Calculated properties

r²SCAN run on Co2FeAl (Fm-3m), Ga substituting for Co, 1 in 16 finished: lattice constant a = 5.692 Å, average nearest-neighbor distance at the 8-coordinate dopant site = 2.531 Å, ΔV_atom/V_atom = 1.780 %
PBEsol run on TiRuPtAl (P4mm, tetragonal), Zr replacing Ti, substituted fraction x = 1/8 finished: lattice constant a = 3.146 Å, cell length c = 5.837 Å, average nearest-neighbor distance at the 14-coordinate dopant site = 2.884 Å, ΔV_atom/V_atom = 1.373 %
r²SCAN run on PtAu3 (Pmm2, orthorhombic) finished: lattice constant a = 2.880 Å, b-axis length = 4.800 Å, cell length c = 4.902 Å
r²SCAN run on Mg4Zn4S5Te3 (P3m1), As substituting for Te (site 3 of 3), 1 in 9 finished: lattice constant a = 4.068 Å, cell length c = 27.10 Å, average nearest-neighbor distance at the 4-coordinate dopant site = 2.471 Å, ΔV_atom/V_atom = -1.349 %
r²SCAN run on ScZrTi2P2 (I4mm, tetragonal), As replacing P (next to 4 Sc, 4 Ti and 1 Zr), substituted fraction x = 1/10 finished: lattice constant a = 3.715 Å, cell length c = 14.47 Å, average nearest-neighbor distance at the 9-coordinate dopant site = 2.726 Å, ΔV_atom/V_atom = 0.715 %
r²SCAN run on Li4Pt3Si (R32) finished: lattice constant a = 6.921 Å, cell length c = 16.33 Å
r²SCAN run on VW2CN2 (P-6m2, hexagonal) finished: lattice constant a = 2.856 Å, cell length c = 8.278 Å
r²SCAN run on Mo5Ir4Rh (P4/mmm, tetragonal) finished: lattice constant a = 2.748 Å, cell length c = 19.48 Å, mass density = 15.26 g/cm^3, average nearest-neighbour interatomic distance = 2.747 Å, shortest nearest-neighbor distance = 2.746 Å
r²SCAN run on WGe2 (I4/mmm, tetragonal) finished: lattice constant a = 3.323 Å, cell length c = 8.184 Å [observed: a = 3.337, c = 8.276 Å (MoSi2 type, W-rich limit of homogeneity range, quenched from 77 kbar synthesis, X-ray powder diffraction)]
PBEsol run on NbO (Pm-3m, cubic), Cl replacing O, substituted fraction x = 1/12 finished: lattice constant a = 4.248 Å, average nearest-neighbor distance at the 4-coordinate dopant site = 2.323 Å, ΔV_atom/V_atom = 4.053 %
HSE06 run on Rb2SnSb2 (C2/c), S substituting for Sb, 1 in 12 finished: lattice constant a = 10.80 Å, b-axis length = 14.81 Å, cell length c = 7.543 Å, average nearest-neighbor distance at the 2-coordinate dopant site = 2.916 Å, ΔV_atom/V_atom = -1.071 %
r²SCAN run on MoAl12 (Im-3, cubic), Ni replacing Al, 4.17% Ni doping finished: lattice constant a = 7.496 Å, average nearest-neighbor distance at the 11-coordinate dopant site = 2.732 Å, ΔV_atom/V_atom = -1.575 %
PBEsol run on FeV2O4 (Fd-3m, cubic) finished: lattice constant a = 8.290 Å [observed: a = 8.485 Å (cubic)]
r²SCAN run on HfPtGe (Pnma) finished: lattice constant a = 6.626 Å, b-axis length = 3.955 Å, cell length c = 7.660 Å [observed: a = 6.603, b = 3.95, c = 7.617 Å (quoted from experiment, on the paper's own axes)]
r2SCAN+D3(BJ) run on InSbS3 (Cm) finished: lattice constant a = 6.671 Å, b-axis length = 3.850 Å, cell length c = 9.108 Å, mass density = 4.724 g/cm^3, average nearest-neighbour interatomic distance = 2.626 Å, average distance between S and its 3 nearest neighbours = 2.656 Å
r²SCAN run on ordered Ge1.5Si15.5Ga (Fmm2, orthorhombic), dopants far apart finished: lattice constant a = 9.398 Å, b-axis length = 11.62 Å, cell length c = 28.53 Å, shortest Ga–Ga distance = 3.865 Å
r²SCAN run on WPbO4 (P213) finished: lattice constant a = 7.382 Å
r²SCAN run on ilmenite-type MgGeO3 (R-3), P substituting for Ge, 1 in 14 finished: lattice constant a = 4.948 Å, cell length c = 13.76 Å, average nearest-neighbor distance at the 6-coordinate dopant site = 1.743 Å, ΔV_atom/V_atom = 0.325 %
HSE06 run on PbFCl-type LaSF, Br replacing F, 6.25% Br doping finished: lattice constant a = 4.061 Å, cell length c = 7.092 Å, average nearest-neighbor distance at the 12-coordinate dopant site = 3.052 Å, ΔV_atom/V_atom = 2.612 %
HSE06 run on Mg2CoH5 (P4/nmm, tetragonal), Ir replacing Co, substituted fraction x = 1/8 finished: lattice constant a = 4.421 Å, cell length c = 6.565 Å, average nearest-neighbor distance at the 5-coordinate dopant site = 1.657 Å, ΔV_atom/V_atom = 1.896 %
r²SCAN run on CdIn2O4 (I41/amd, tetragonal), Ni replacing Cd, substituted fraction x = 1/4 finished: lattice constant a = 6.474 Å, cell length c = 9.085 Å, average nearest-neighbor distance at the 4-coordinate dopant site = 2.030 Å, ΔV_atom/V_atom = -2.235 %
r²SCAN run on Hf6CN5 (R-3, rhombohedral) finished: lattice constant a = 5.473 Å, cell length c = 16.33 Å
r²SCAN run on Ag2TeS (Cmc21) finished: lattice constant a = 4.545 Å, b-axis length = 10.39 Å, cell length c = 8.431 Å, mass density = 6.261 g/cm^3, average nearest-neighbour interatomic distance = 2.544 Å, shortest nearest-neighbor distance = 2.535 Å
r2SCAN+rVV10 run on WCl4 (C2/m, monoclinic), Br replacing Cl (site 1 of 3), substituted fraction x = 1/24 finished: lattice constant a = 11.79 Å, b-axis length = 6.450 Å, cell length c = 8.111 Å, average nearest-neighbor distance at the 2-coordinate dopant site = 2.486 Å, ΔV_atom/V_atom = 0.968 %
r²SCAN run on NbNi5 (F-43m, cubic), Mo replacing Nb, substituted fraction x = 1/4 finished: lattice constant a = 6.514 Å, average nearest-neighbor distance at the 16-coordinate dopant site = 2.715 Å, ΔV_atom/V_atom = -0.692 %
PBEsol run on rocksalt GaTe, B replacing Te, 12.5% B doping finished: lattice constant a = 5.685 Å, average nearest-neighbor distance at the 6-coordinate dopant site = 2.365 Å, ΔV_atom/V_atom = -5.801 %
PBEsol run on Ce3AlN (Pm-3m, cubic), Pb replacing Al, substituted fraction x = 1/7 finished: lattice constant a = 4.800 Å, average nearest-neighbor distance at the 12-coordinate dopant site = 3.430 Å, ΔV_atom/V_atom = 0.615 %
r²SCAN run on LaOH (F-43m, cubic), P replacing O, substituted fraction x = 1/8 finished: lattice constant a = 5.781 Å, average nearest-neighbor distance at the 4-coordinate dopant site = 2.684 Å, ΔV_atom/V_atom = 5.799 %
PBEsol run on monoclinic wolframite ScNbO4, Ce replacing Sc, substituted fraction x = 1/4 finished: lattice constant a = 4.921 Å, b-axis length = 5.628 Å, cell length c = 5.153 Å, average nearest-neighbor distance at the 6-coordinate dopant site = 2.316 Å, ΔV_atom/V_atom = 3.164 %
PBEsol run on Nb3Mo2Ru, (010)-oriented slab, ~14 Å slab cut parallel to the {110} planes of the cubic parent structure finished: lattice constant a = 4.492 Å, b-axis length = 6.350 Å, average nearest-neighbour interatomic distance = 2.682 Å, z_max − z_min of the atomic positions = 11.13 Å
PBEsol run on Sr2Ni9Ga (Cmmm, orthorhombic), Al replacing Ga, substituted fraction x = 1/4 finished: lattice constant a = 4.998 Å, b-axis length = 8.680 Å, cell length c = 7.798 Å, average nearest-neighbor distance at the 8-coordinate dopant site = 2.477 Å, ΔV_atom/V_atom = 0.061 %
r²SCAN run on TaPt14Cu (P4/mmm, tetragonal), Al replacing Pt (site 5 of 5), 3.57% Al doping finished: lattice constant a = 5.544 Å, cell length c = 7.876 Å, average nearest-neighbor distance at the 12-coordinate dopant site = 2.745 Å, ΔV_atom/V_atom = -0.341 %